{"compound": "AgScAu2Si2", "space_group": "Amm2", "method": "HSE06", "density of states within about 0.4 eV of the Fermi energy [states/eV per atom]": 0.201}
{"compound": "SnGe4C", "space_group": "P3m1", "method": "HSEsol", "calculated VBM–CBM gap [eV]": 0.00}
{"compound": "SiO2", "space_group": "C2221", "system": "at 6 GPa", "method": "r2SCAN", "volume per atom [Å3/atom]": 12.4, "lab value": "SiO2 (C2221) at ambient pressure: volume = 15.08 Å³/atom (diffraction)"}
{"compound": "C1 Hf3 N3 W1", "space_group": "No. 38", "method": "vdW-DF3-opt1", "remark": "doubtful: it includes the strain energy of another functional's geometry", "heat of formation [eV/atom]": -1.39}
{"compound": "Hf1 P1 S1", "space_group": "No. 129", "method": "MACE-MPA-0 (machine-learned potential)", "remark": "without LO-TO splitting", "highest Γ-point phonon frequency [cm⁻¹]": 237}
{"compound": "C2H3AgClN", "space_group": "No. 11", "system": "at p = 6 GPa", "method": "r2SCAN", "calculated VBM–CBM gap [eV]": 3.11}
{"compound": "VF5 (vanadium(V) fluoride)", "space_group": "No. 85", "system": "at p = 1.5 GPa", "method": "rVV10", "remark": "without LO-TO splitting", "highest Γ-point phonon frequency [cm⁻¹]": 738}
{"compound": "InZn2", "space_group": "R-3m", "method": "r2SCAN", "density of states within about 0.2 eV of the Fermi energy [states/eV per atom]": 0.343, "avg. Fermi velocity v_F [10⁵ m/s]": 11.97, "Drude ħω_p (rms average over x, y and z) [eV]": 8.215, "unscreened plasma energy in the basal plane [eV]": 8.588, "c-axis Drude plasma frequency [eV]": 7.412, "product of resistivity and electron mean free path, averaged over directions [10⁻¹⁶ Ω m²]": 9.481}
{"compound": "Cu2 Ge1 Hg1 S1 Se1 Te2", "space_group": "No. 8", "system": "uniaxial strain ∥ [001]: -2.4%", "method": "LDA", "density of states within about 0.2 eV of the Fermi energy [states/eV per atom]": 0.088, "energy relative to the unstrained structure [meV per atom]": 2.979, "uniaxial normal stress (compression negative) [GPa]": -1.636}
{"compound": "Pt2 Ti1", "space_group": "No. 139", "system": "cell parameters taken from HfPt2", "method": "PBEsol", "density of states within about 0.2 eV of the Fermi energy [states/eV per atom]": 0.861, "avg. Fermi velocity v_F [10⁵ m/s]": 2.659, "Drude ħω_p (rms average over x, y and z) [eV]": 4.068, "unscreened plasma energy in the basal plane [eV]": 4.449, "c-axis Drude plasma frequency [eV]": 3.171, "product of resistivity and electron mean free path, averaged over directions [10⁻¹⁶ Ω m²]": 12.89}
{"compound": "Cd1 La3 Zn1", "space_group": "No. 63", "method": "WC", "volume per atom [Å3/atom]": 28.4}
{"compound": "CoWMo6", "space_group": "C2/m", "method": "r2SCAN+rVV10", "remark": "not the ground state", "volume per atom [Å3/atom]": 15.1}